Computed values

## rhombohedral Ca2Rh3Pd in R-3m
PBEsol results
average volume per atom: 17.5 A^3/atom

## CsRbMgSe2 in I-4m2
PET-OMAD-S (machine-learned potential) results
remark: without LO-TO splitting
maximum zone-center phonon frequency (no LO-TO splitting): 202 cm⁻¹

## AuPbAs in P3m1
HSE06 results
heat of formation: -0.05 eV atom⁻¹

## tetragonal Cd2Hg2ZnS5 in I-4m2, -0.5% (001) biaxial strain
PBEsol results
strain energy: 0.197 meV atom⁻¹
mean biaxial stress (tension positive): -0.267 GPa

## orthorhombic LuAlO3 in Imma
PBEsol results
modulus of rigidity (Hill average): 100.7 GPa
aggregate Young's modulus Y (VRH): 259.2 GPa
ν (Hill average): 0.287
polycrystalline P-wave velocity: 6.347 km s⁻¹
polycrystalline transverse sound velocity: 3.471 km s⁻¹

## orthorhombic B3NP2 in Imm2, uniaxial strain ∥ [010]: +1.5%
PBEsol on HSE06 bands + SOC results
orientation-averaged electron mobility at 300 K: 338.4 cm² V⁻¹ s⁻¹
electron mobility along the stress direction at 300 K: 627.9 cm² V⁻¹ s⁻¹
average electron mobility perpendicular to the stress at 300 K: 193.7 cm² V⁻¹ s⁻¹
μh along the stress axis at 300 K: 238.7 cm² V⁻¹ s⁻¹

## rhombohedral TlAlNAs in R3m
WC results
density of states within about 0.2 eV of the Fermi energy: 0.253 states/eV per atom

## monoclinic Ba2In2O5 in C2/m
HSE06 results
theoretical direct band gap: 3.280 eV
measured: Ba2In2O5 (Ima2): optical gap = 2.94 eV (at an unstated temperature, by diffuse reflectance spectroscopy, on a polycrystal)

## tetragonal HfTiN2S in I4mm
LDA results
mh* (harmonic average over directions): 0.425 m_e
modulus of rigidity (Hill average): 26.98 GPa
aggregate Young's modulus Y (VRH): 76.17 GPa
elastic stiffness c11: 187.9 GPa
elastic stiffness c12: 124.1 GPa

## triclinic ZnIn3PTe3Se in P1
r2SCAN results
mh* (harmonic average over directions): 0.238 m_e
maximum zone-centre phonon frequency ω_max of the modelled cell: 316.7 cm⁻¹
alloy formation enthalpy from the P1 parent compounds ZnIn3PTe4 and ZnIn3PSe4: 4.861 meV atom⁻¹

## orthorhombic In4PAsSb2 in Pmm2
HSEsol results
theoretical direct band gap: 0.248 eV

## tetragonal BeAu2SiS4 in I-4
r²SCAN+SOC results
remark: doubtful
mh* (harmonic average over directions): 0.894 m_e